First-principles data

Crystal & Space group & Case & Theory & Remark & Calculated energy gap [eV] & expt. \\
\hline
W$_{5}$Nb$_{3}$ & Im$\bar{3}$m & biaxially strained by -2.4% in the (001) plane & HSE06 hybrid DFT & - & 0.00 & - \\
Hf2TiO5 & Cmc21 & - & PBEsol+DMFT & - & 1.39 & - \\
SnCd$_{2}$GeP$_{2}$Sb$_{2}$ & C2 & - & LMBJ & - & 0.38 & - \\
Cd$_{4}$ZnSe$_{2}$Te$_{3}$ & Cm & fixed ZnHg$_{4}$Se$_{2}$Te$_{3}$ cell & r2SCAN meta-GGA & - & 0.79 & - \\
CuNpSbO & P4/nmm & applied [110]–[001] shear of +1.8% & DFT (PBEsol) & - & 0.00 & - \\
chalcopyrite SnCdAs$_{2}$ & I$\bar{4}$2d & - & sX-LDA & - & 0.16 & band gap = 0.26 eV \\
Co$_{2}$UGe$_{2}$ & I4/mmm & biaxially strained by +2.4% in the (001) plane & r2SCAN meta-GGA & - & 0.00 & unstrained Co2UGe2 (LT, ThCr2Si2 type, I4/mmm): band gap = 0 eV (a metal, no gap) \\
PbSrTe$_{2}$ & P4/mmm & fixed CaPbTe$_{2}$ cell & QSGW & - & 1.66 & - \\
Ag$_{4}$CaP$_{2}$ & Cmmm & - & r2SCAN meta-GGA & - & 0.00 & - \\
SnZrHf$_{2}$S$_{8}$ & P1 & at a pressure of 1.5 GPa & r²SCANh & - & 1.34 & - \\
Cu$_{2}$VZrGe$_{4}$ & P4mm & - & HSE06 hybrid DFT & - & 0.00 & - \\
MoNb$_{2}$S$_{4}$Se$_{2}$ & P$\bar{6}$m2 & - & TASK & - & 0.00 & - \\
In$_{2}$CaO$_{4}$ & I4/mmm & - & r2SCAN meta-GGA & doubtful: two programs disagree under PBEsol & 1.03 & In2CaO4 (Pnma): band gap = 3.2 eV (powder, approximate, RuO2-loaded photocatalyst) \\
WV$_{8}$ & I4/mmm & - & r2SCAN meta-GGA & - & 0.00 & - \\
Ag$_{2}$FeLa$_{4}$ & C2/m & at a pressure of 6 GPa & optB88-vdW & - & 0.00 & - \\
CdPb$_{4}$Te$_{5}$ & I4/mmm & +2% biaxial strain in (001), no Poisson relaxation & HSE06 hybrid DFT & - & 0.68 & - \\
C$_{12}$H$_{4}$Cl$_{4}$S$_{4}$ & P2$_{1}$/c & at a pressure of 4 GPa & rVV10 & - & 2.00 & - \\
OsRbCsO$_{4}$ & I$\bar{4}$ & - & PBEsol+SOC & - & 1.30 & - \\
SnMg$_{6}$O$_{8}$ & Fm$\bar{3}$m & biaxially strained by -0.75% in the (001) plane & HSE06 hybrid DFT & - & 5.62 & - \\
VMo2NbSe8 & P2/m & - & DFT (PBEsol) & - & 0.00 & - \\
CoPd$_{2}$K$_{2}$S$_{4}$ & Fmmm & ↑↓↑↓ spin stacking of (100) planes & HSE06 hybrid DFT & - & 1.81 & - \\
MnCdSSe & Pmm2 & magnetic ordering: ferromagnetic & HSE06 hybrid DFT & - & 1.63 & - \\
BiCa$_{2}$SbO$_{6}$ & R$\bar{3}$ & - & HSE06 hybrid DFT & - & 3.71 & - \\
SiGeS$_{4}$ & I$\bar{4}$ & biaxially strained by -3% in the (100) plane & DFT (PBEsol) & - & 2.10 & - \\
Pd2Si5GeP4 & P1 & -4.5% uniaxial strain along [010] & vdW-DF2 & - & 0.20 & - \\
dolomite CaMgC2O6 & R-3 & -0.8% uniaxial strain along [11-20] & DD-r²SCANH & - & 9.75 & - \\
HfBi$_{2}$Cu$_{2}$O$_{4}$SeS & Cmcm & - & HSE06 hybrid DFT & - & 1.34 & - \\
Pb$_{2}$CaSrTe$_{4}$ & Imma & ordered Imma structure with 46% unlike-atom pairs & evGW0@r²SCAN & - & 2.61 & - \\
NbCuO$_{3}$ & R$\bar{3}$ & - & HSE06 hybrid DFT & - & 2.37 & NbCuO3 (monoclinic, C2/m): band gap = 2.0 eV \\
Li2GaMnSe4 & P2/m & no spin & AM05 & - & 0.00 & - \\
Cu$_{3}$CS$_{4}$ & I$\bar{4}$2m & -1% [001] uniaxial strain & r²SCAN-L & - & 0.00 & - \\
CdPb$_{4}$S$_{3}$Se$_{2}$ & I4/mmm & - & evGW0@r²SCAN & - & 1.03 & - \\